In2AlSb3 in P3m1, no. 156 was studied in PBEsol, where its K_0 equals 46 GPa.

Within MACE-MPA-0 (machine-learned potential), LiPd2Sn in Fm-3m, no. 225 is found to have a K_0 of 94 GPa.

LuAl3C3 in P63/mmc (on the lattice of ScAl3C3) was studied in PBEsol, where its K_0 equals 202 GPa.

platinum (Pt) was studied in LDA, where its K_0 equals 302 GPa. In experiments on Pt (Fm-3m), the bulk modulus is 279 GPa.

Within r2SCAN, rock-salt titanium carbide in Fm-3m, no. 225 is found to have a K_0 of 264 GPa. When it is measured, the bulk modulus is 242 GPa (rock-salt).

Within MACE-MPA-0 (machine-learned potential), WReO6 in Pmma, no. 51 is found to have a K_0 of 211 GPa.

L12 CoPd3 (cell parameters taken from Pd3Ir) was studied in SevenNet-l3i5 (machine-learned potential), where its K_0 equals 160 GPa.

Cu4GeSiO8 in I-4 was studied in SevenNet-0 (machine-learned potential) (remark: doubtful: it relaxed to a cell whose proportions differ from the given one's by over 8%), where its K_0 equals 112 GPa.

Mo4SSe3Te4 in P3m1, no. 156 was studied in PET-OMat-S+D3(BJ) (machine-learned potential), where its K_0 equals 53 GPa.

Within SevenNet-0 (machine-learned potential), Hf2GeO6 in P-3m1, no. 164 is found to have a K_0 of 209 GPa.

In4SbAs3 in P-43m was studied in PW91, where its K_0 equals 47 GPa.

Within PBE, rock-salt scandium nitride in Fm-3m, no. 225 is found to have a K_0 of 203 GPa. As measured, it has a bulk modulus of 221 GPa (powder, synchrotron XRD in a diamond anvil cell to 53.9 GPa).

Within MACE-MPA-0+D3(BJ) (machine-learned potential), K4PtNiH4 in P4/mmm, no. 123 is found to have a K_0 of 17 GPa.

Within PET-MAD-S 1.6 (machine-learned potential), BAl2As3 in P3m1, no. 156 is found to have a K_0 of 82 GPa.

BaSrTiSnO6 in F-43m, no. 216 was studied in MACE-MPA-0 (machine-learned potential), where its K_0 equals 150 GPa.

Within MACE-MPA-0 (machine-learned potential), CdZn3O4 in Cm is found to have a K_0 of 114 GPa.

Within PBE, Si2P2O in Cmc21 is found to have a K_0 of 38 GPa.

Ga2AlP3 in I-4m2, no. 119 was studied in PET-MAD-S 1.6 (machine-learned potential), where its K_0 equals 79 GPa.

Ta3Nb2Ru5 in P4/mmm was studied in PET-MAD-S 1.6 (machine-learned potential) (remark: doubtful: it relaxed to a cell whose proportions differ from the given one's by over 8%), where its K_0 equals 203 GPa.

SnCd2F6 in Cmmm was studied in PET-MAD-S 1.6 (machine-learned potential), where its K_0 equals 98 GPa.

Within PET-MAD-S 1.6 (machine-learned potential), GaAl2NAs2 in P3m1, no. 156 is found to have a K_0 of 90 GPa.

inverse spinel Cd2SnO4 in Imma was studied in r2SCAN, where its K_0 equals 137 GPa.

alpha-SnO in P4/nmm was studied in rVV10, where its K_0 equals 39 GPa. When it is measured, the bulk modulus is 35 GPa (powder, energy-dispersive X-ray diffraction under pressure).

Within PBEsol, InGaPSb in Pmm2, no. 25 is found to have a K_0 of 58 GPa.

Within LDA, MgZnSe2 in P3m1, no. 156 is found to have a K_0 of 58 GPa.

Within MACE-MPA-0 (machine-learned potential), Nb2AsP in Imm2, no. 44 is found to have a K_0 of 197 GPa.

GeZr2O6 in C2, no. 5 was studied in PBE, where its K_0 equals 7 GPa.

CdZnTe2 in R3m was studied in PET-OMat-S (machine-learned potential), where its K_0 equals 37 GPa.

SiGe in P3m1, no. 156 was studied in Tersoff (force field), where its K_0 equals 86 GPa.

WZrS2Te2 in P-6m2, no. 187 was studied in r2SCAN+rVV10, where its K_0 equals 42 GPa.

Within PBE, zinc-blende CdTe in F-43m is found to have a K_0 of 36 GPa. In experiments on it, the bulk modulus is 42 GPa (zincblende, powder, high-pressure XRD).

Within LDA, 2H-tungsten diselenide is found to have a K_0 of 64 GPa. Measurements on WSe2 (P63/mmc) find a bulk modulus of 72 GPa.